DFT results

Task: estimate the r²SCAN result for CaAlSiO4F [C2/c].
Answer: volume per atom 10.8 Å3/atom
In the lab, CaAlSiO4F (C2/c) shows a volume of 10.75 Å³/atom (diffraction).

Task: estimate the rev-vdW-DF2 result for NaSnN [P63mc].
Answer: volume per atom 17.6 Å3/atom
In experiments on it, the volume is 17.44 Å³/atom (220 K, diffraction).